Formula & Space group & System & Method & Atomic volume [Å³/atom] & experiment \\
\hline
orthorhombic antimony(III) oxide & Pccn & - & PBE+D3(BJ) & 16.5 & volume = 16.50 Å³/atom (diffraction) \\
SnSiO₃ & Pm-3m & - & MACE-MPA-0 (machine-learned potential) & 10.4 & - \\
Sc₂AgSnN₄ & P-6m2 & - & PET-MAD-S 1.6 (machine-learned potential) & 13.8 & - \\
Sn₂Si₃Ge₅ & I-4m2 & - & LAK & 25.2 & - \\
WMoO5 & Amm2 & -1% biaxial strain in the (100) plane & MACE-MPA-0 (machine-learned potential) & 14.1 & - \\
rutile hafnia & P4₂/mnm & - & LDA & 12.1 & HfO2 (P21/c): volume = 11.53 Å³/atom (diffraction) \\
cristobalite-type aluminium phosphate & I-4 & - & MACE-MPA-0 (machine-learned potential) & 16.4 & AlPO4 (P3121): volume = 12.89 Å³/atom (diffraction) \\
Sr₂MgWO₆ (strontium magnesium tungstate) & P4/mcc & - & PBEsol & 12.5 & - \\